DFT results

We ran r²SCAN on In2SnSe (I-42d) and found that its elastic stiffness coefficient c44 is 23.30 GPa, its Poisson's ratio from the Hill-averaged bulk and shear moduli is 0.313, its speed of sound (longitudinal, polycrystalline) is 3.445 km/s, its polycrystalline shear wave velocity is 1.796 km/s and its θD from the mean sound velocity is 186.2 K. We ran GGA-PBEsol on Fe2CoPt2Ni (P4mm) (remark: without LO-TO splitting) and found that its highest Γ-point phonon frequency is 272 cm⁻¹. When ordered Zn0.5Hg0.5S0.25Se0.75 (P3m1) is calculated with r2SCAN+D3(BJ), the computed bandgap energy is 0.3 eV. When VTiGe4 (C2/m) is calculated with GGA-PBEsol, the bulk modulus is 132 GPa. We ran MGGAC on ordered AlAs0.8Sb0.2 (R3m) and found that its electron band mass is 0.34 m0. When NaNbF6 (Fm-3m) is calculated with GGA-PBEsol, the computed direct band gap is 5.615 eV. We ran GGA-PBEsol on K3AgBr2 (I4/mmm) and found that its hole effective mass mh* harmonically averaged over directions is 3.244 m0, its isotropic shear modulus μ (Hill approximation) is 6.35 GPa, its aggregate Young's modulus Y (VRH) is 16.35 GPa, its elastic stiffness coefficient c11 is 20.68 GPa and its elastic stiffness coefficient c12 is 13.96 GPa. We ran r2SCAN+rVV10 on SnC2N2Se2 (P-1) and found that its electron band mass is 1.17 m0. When CsInBr2 (R-3m) is calculated with GGA-PBEsol, the isotropic shear modulus μ (Hill approximation) is 5.89 GPa, the aggregate Young's modulus Y (VRH) is 15.80 GPa, the elastic stiffness coefficient c11 is 24.26 GPa, the elastic stiffness coefficient c12 is 11.00 GPa and the elastic stiffness coefficient c13 is 14.79 GPa. We ran SCAN on MgCdSSe (P63mc) and found that its electron band mass is 0.18 m0. We ran GGA-PBEsol on Ca2RuRhGe2 (P-4m2) (remark: without LO-TO splitting) and found that its highest Γ-point phonon frequency is 258 cm⁻¹. We ran r²SCAN on MgCd2S3 (P-3m1) (remark: without LO-TO splitting) and found that its highest Γ-point phonon frequency is 323 cm⁻¹. Experiment gives Ba2BiNbO6 (double perovskite, R-3) a smallest direct gap of 3.24 eV (film, UV-vis transmission and reflection). We ran QSGW on Ba2BiNbO6 (C2/m) and found that its computed direct band gap is 3.853 eV. When Co2AlSi (Fm-3m) (under biaxial strain of +1.6% in the (110) plane, other dimensions fixed) is calculated with vdW-DF2 (remark: without LO-TO splitting), the highest Γ-point phonon frequency is 314 cm⁻¹. We ran GGA-PBEsol on CdInGaSe2Te2 (C2) (at 4 GPa) and found that its cell volume per atom is 27 Å^3/atom. When V3Re5 (P4/mmm) is calculated with LDA, the cell volume per atom is 14 Å^3/atom. When ordered Hg0.25Cd0.75S0.75Se0.25 (R3m) is calculated with HSE06, the computed direct band gap is 1.209 eV. When ordered Cs1.5Li1.5Sb (R-3m) is calculated with GGA-PBEsol, the ΔHf is -0.5 eV per atom. When AcGaF6 (R-3m) (8 GPa) is calculated with HSE06, the volumetric strain is -6.299 %. We ran MACE-MPA-0 (machine-learned potential) on LaPtAsO6 (P312) (remark: without LO-TO splitting) and found that its highest Γ-point phonon frequency is 649 cm⁻¹. As measured, TiIrSb (F-43m) has a smallest direct gap of 2.4 eV (powder, diffuse reflectance). We ran HSE06 on half-Heusler TiIrSb and found that its computed direct band gap is 2.601 eV, its hole effective mass mh* harmonically averaged over directions is 0.521 m0, its isotropic shear modulus μ (Hill approximation) is 77.30 GPa, its aggregate Young's modulus Y (VRH) is 201.8 GPa, its elastic stiffness coefficient c11 is 267.6 GPa and its elastic stiffness coefficient c12 is 125.7 GPa. We ran GGA-PBEsol on TiAu4 (I4/m) (ε_[100] = -1.5%, uniaxial) and found that its cell volume per atom is 16 Å^3/atom. We ran rVV10 on BaAs2Te4 (R-3m) and found that its elastic stiffness coefficient c44 is 32.42 GPa, its Poisson's ratio from the Hill-averaged bulk and shear moduli is 0.258, its speed of sound (longitudinal, polycrystalline) is 3.414 km/s, its polycrystalline shear wave velocity is 1.950 km/s and its θD from the mean sound velocity is 200.6 K. When InAl3As2Sb2 (R3m) is calculated with LDA, the computed bandgap energy is 0.5 eV. When iridium monoboride (P63/mmc) is calculated with PET-OMat-S (machine-learned potential), the cell volume per atom is 11 Å^3/atom. We ran GGA-PBEsol on Mg3ZnO4 (Cmmm) (+1% biaxial strain in the (001) plane) and found that its minimum optical phonon frequency ω_min at the Γ point (imaginary modes negative) is 151.8 cm⁻¹, its orientation-averaged phonon thermal conductivity at room temperature is 15.96 W/(m K) and its average lattice thermal conductivity of the isotopically pure crystal at room temperature is 16.49 W/(m K). When Nb6Cu3Ag (Amm2) (biaxially strained by -2.25% in the (010) plane) is calculated with r²SCAN, the largest Ag–ligand distance in the first coordination shell is 3.312 Å and the out-of-plane strain ε⊥ for the (010) orientation is 1.946 %. When ordered BaSe0.5Te0.5 (P4/mmm) is calculated with r2SCANh, the computed bandgap energy is 2.6 eV. We ran PBEsol+SOC on CaMgS2 (P4/mmm) and found that its ΔHf is -1.8 eV per atom. When TiPd7 (Fm-3m) (biaxially strained by -1.5% in the (001) plane) is calculated with GFN1-xTB (tight binding), the total energy per atom referenced to zero strain is 2.166 meV/atom and the average in-plane stress (σxx + σyy)/2 (tensile > 0) is -1.758 GPa. We ran r²SCAN on Zr2AgCu (P4mm) and found that its electron-phonon resistivity at 300 K is 18 μΩ-cm. We ran r²SCAN on RbBa2O6At (R-3) and found that its cell volume per atom is 18 Å^3/atom.